We ran PBE on RuTiV2O8 in Imm2 and found that its mean density of states in a window of roughly ±0.4 eV centred on EF is 0.326 states/eV per atom.
We ran MACE-MPA-0 (machine-learned potential) on Ti2MoN3 in P-3m1 (at 5 GPa) and found that its cell volume per atom is 9.6 Å³ per atom.
Experiment gives NiB (Cmcm) a band gap of 0 eV (metallic, no gap). We ran PBE on NiB in Cmcm and found that its theoretical energy gap is 0.00 eV.
We ran HSEsol on a 2D sheet of AuP and found that its theoretical energy gap is 0.00 eV.
When BaSrF2Cl2 in Imma (+1% uniaxial strain along [010], other dimensions held) is calculated with r2SCAN+D4, the hole effective mass mh* harmonically averaged over directions is 1.633 mₑ.
When BaPbTi2O6 in Amm2 (at 9 GPa) is calculated with GLLB-SC, the theoretical energy gap is 3.49 eV.
As measured, FePO4 (P3121) has a formation enthalpy of -1267 kJ/mol (α, 298 K). We ran PBE on α-FePO4 (remark: not the ground state) and found that its enthalpy of formation is -1.85 eV per atom.
When RbLaZr2O6 in Amm2 (+2.4% biaxial strain in the (001) plane) is calculated with PBE, the strain-induced change in total energy is 14.42 meV per atom and the ⟨σ∥⟩ (tension positive) is 6.535 GPa.
We ran PET-MAD-S 1.6 (machine-learned potential) on WMo2N3 in P-6m2 and found that its minimum optical phonon frequency ω_min at the Γ point (imaginary modes negative) is 75.94 cm-1.
When YSc2Al2N5 in I4mm is calculated with revTPSS (remark: doubtful: it includes the strain energy of another functional's geometry), the enthalpy of formation is -1.43 eV per atom.
When ZrMoN2 in P-6m2 is calculated with optB88-vdW, the enthalpy of formation is -1.07 eV per atom.
When cubic Ag2O in Pn-3m (-0.8% uniaxial strain along [110]) is calculated with PBE, the minimum optical phonon frequency ω_min at the Γ point (imaginary modes negative) is 44.54 cm-1.
We ran MACE-MPA-0 (machine-learned potential) on Sc2Y2AlN5 in R3m and found that its enthalpy of formation is -1.61 eV per atom.
We ran Stillinger-Weber (force field) on Hg2SSe in P-4m2 (+0.5% uniaxial strain along [001]) and found that its cell volume per atom is 26.6 Å³ per atom.
When Nb4TaVC2N4 in Cm is calculated with PBEsol, the cell volume per atom is 10.5 Å³ per atom.
In experiments on unstrained ZrGeO4 (I41/a), a = 4.866, c = 10.55 Å (diffraction). When ZrGeO4 in I41/a (+1.5% uniaxial strain along [001]) is calculated with PBEsol, the a-axis length is 4.852 Å, the lattice parameter c is 10.69 Å, the density is 6.012 g cm⁻³, the average nearest-neighbor distance is 1.839 Å, the shortest O nearest-neighbour distance is 1.781 Å and the longest O–X distance (X = first-shell neighbor) is 1.781 Å.
When CuFeRh2F12 in P-1 is calculated with AM05, the maximum site-projected spin moment is 4.002 μ_B.
When beta-TaNO (+3% uniaxial strain along [100], other dimensions held) is calculated with PBE (remark: doubtful), the hole effective mass mh* harmonically averaged over directions is 1.188 mₑ.
We ran PBEsol on NaYSeTe in R3m and found that its theoretical energy gap is 1.14 eV.
When Sn5Ge4Si in R3m is calculated with SevenNet-l3i5 (machine-learned potential), the Hill shear modulus is 15.43 GPa, the E_Hill is 41.79 GPa, the c11 is 67.15 GPa, the c12 is 36.88 GPa, the c13 is 37.21 GPa and the c33 is 73.91 GPa.
In experiments on unstrained Ge2N2O (Cmc21), the volume is 13.68 Å³/atom (diffraction). We ran PET-OMat-S (machine-learned potential) on Ge2N2O in Cmc21 (-1.2% uniaxial strain along [001]) and found that its cell volume per atom is 14.1 Å³ per atom.
Experiment gives K2SiF6 (Fm-3m) a = 8.133 Å (hieratite) and a density of 2.668 g/cm³ (hieratite, measured specific gravity). When hieratite (K2SiF6) is calculated with PBE, the a-axis length is 8.283 Å, the density is 2.574 g cm⁻³, the average nearest-neighbor distance is 1.991 Å, the shortest Si nearest-neighbour distance is 1.717 Å and the longest Si–X distance (X = first-shell neighbor) is 1.717 Å.
We ran r²SCAN on Ti2PtPdSi4 in Pm (+2% uniaxial strain along [010], other dimensions held) and found that its mean density of states in a window of roughly ±0.2 eV centred on EF is 0.387 states/eV per atom, its strain-induced change in total energy is 3.407 meV per atom and its axial stress under uniaxial loading (tensile positive) is 3.857 GPa.
We ran HSE06@PBE on NaHF2 in R-3m (-3.6% uniaxial strain along [0001]) and found that its theoretical min. direct gap is 8.979 eV.
We ran PBE on Pb2SiN4 in Cc and found that its Pb-site bond length averaged over the 4 nearest neighbours is 2.227 Å.
We ran TASK on SiGe in C2/c and found that its theoretical min. direct gap is 1.308 eV.
Measurements on Co (Fm-3m) find a = 3.55 Å (fcc, 298 K). We ran PBEsol on fcc Co and found that its average nearest-neighbor distance is 2.458 Å, its a-axis length is 3.476 Å and its Co-site bond length averaged over the 12 nearest neighbours is 2.458 Å.
When a 2D sheet of ZrTe2 is calculated with PBEsol, the minimum optical phonon frequency ω_min at the Γ point (imaginary modes negative) is 98.19 cm-1.
We ran r²SCAN on NbWTi2Se8 in P3m1 (at 6 GPa) and found that its mean density of states in a window of roughly ±0.4 eV centred on EF is 0.374 states/eV per atom.
As measured, GaAs (phase not stated) has a band gap of 1.42 eV (approximate, undoped). We ran GW (G0W0 from PBE) on wurtzite GaAs in P63mc (+1.5% biaxial strain in the (0001) plane) and found that its theoretical energy gap is 0.96 eV.
We ran PET-OMAD-S (machine-learned potential) on TaNbC in P3m1 (+2.4% uniaxial strain along [1-100], other dimensions held) and found that its strain-induced change in total energy is 8.880 meV per atom and its axial stress under uniaxial loading (tensile positive) is 8.413 GPa.
When RhCu5Al6 in Pmmm is calculated with PBEsol (remark: doubtful), the mean density of states in a window of roughly ±0.4 eV centred on EF is 0.232 states/eV per atom.